Simulation summary

crystal, symmetry, case, experiment, theory, remark, formation energy from the elements [eV atom⁻¹]
PtSnS2Se2, C2/m, -, -, PET-MAD-S 1.6 (machine-learned potential), doubtful: it includes the strain energy of another functional's geometry, -0.45
HfIn4GeSi2O14, Cm, -, -, GGA-PBEsol, -, -2.24
FeMoAs2, Pmn21, -, -, r²SCAN, doubtful: it includes the strain energy of another functional's geometry, -0.17
CsW2O6, Fd-3m, -, -, GGA-PBEsol, -, -2.24
NbBiTe4, Imma, -, -, GGA-PBEsol, -, -0.20
Pt2Pb2S3Se5, -, 2D slab, -, GGA-PBE, -, -0.22
Hf2Pt5NiSi8, Pm, -, -, r²SCAN, -, -0.51
AlSc2N3, Immm, -, -, LDA, doubtful: it includes the strain energy of another functional's geometry, -2.06
In2S3, Imm2, -, "In2S3 (I41/amd): formation enthalpy = -360 kJ/mol (298 K, thermochemical tables)", r2SCAN+SOC, doubtful: it includes the strain energy of another functional's geometry, -0.73
Ti2N2O, Cmc21, -, -, MACE-MPA-0+D3(BJ) (machine-learned potential), -, -1.86
HfMn3Fe3Ge6, P2, -, -, GGA-PBEsol, -, -0.34
Ge2Sb2Se2Te2S, Cm, -, -, r²SCAN, doubtful: it includes the strain energy of another functional's geometry, -0.10
Ti2Ag4KCs3Te8, Amm2, -, -, r²SCAN, -, -0.87
Zn3CdMg2O6, R3, -, -, RPBE, -, -1.64
Pb2GeSi9C12, P3m1, -, -, PET-MAD-S 1.6 (machine-learned potential), -, 0.16
SnCd2O4, Pbam, -, -, PBE+D3, -, -1.53
In4SbP3, P-43m, -, -, LDA, -, -0.14
Ga5P3As2, R3m, -, -, PET-MAD-S 1.6 (machine-learned potential), -, -0.48
BiSbSeTe2, Pm, -, -, optB88-vdW, -, -0.24
Sn4S5Te2Se, Pm, -, -, PBE+D3(BJ), -, -0.37
AlInB6P4Sb4, Cm, -, -, PET-OMat-S (machine-learned potential), -, 0.18
Zr2Br7Cl, P1, -, -, PET-MAD-S 1.6+D3(BJ) (machine-learned potential), -, -1.86
MnTaSi4, C2/m, -, -, GGA-PBE, -, -0.33
Mn2BaP2, I4/mmm, -, -, PET-OMat-S (machine-learned potential), -, -0.80
Li3Ga2AlS3O3, P1, -, -, PBE+D3(BJ), doubtful: it includes the strain energy of another functional's geometry, -1.64
Cd8Se4Te3S, R3m, -, -, GGA-PBE, -, -0.55
Ti2MoAl, Fm-3m, -, -, PET-OMat-S (machine-learned potential), -, -0.32
Co2W2BP, Pmn21, -, -, GGA-PBEsol, -, -0.51
GaIn2Al3Te3Se3, -, 2D slab, -, PET-OMat-S (machine-learned potential), -, -0.51
β-PbF2, -, -, "formation enthalpy = -675.99 kJ/mol (beta, 298.15 K)", PET-MAD-S 1.6 (machine-learned potential), -, -2.60
ScTaC2, R-3m, -, -, GGA-PBEsol, -, -0.75
Pb5S3SeTe, R3m, -, -, GGA-PBE, doubtful: it includes the strain energy of another functional's geometry, -0.51